DFT results

wurtzite AlN [P63mc], under uniaxial strain of -0.5% in the [0001] direction by MEAM (force field) -> V/N 10.4 Å3/atom [expt.: unstrained AlN (P63mc): volume = 10.43 Å³/atom (diffraction)]
NaO3 [P21], under uniaxial strain of +0.5% in the [001] direction by r²SCAN+rVV10 -> V/N 12.6 Å3/atom [expt.: unstrained NaO3 (Imm2): volume = 13.33 Å³/atom (diffraction)]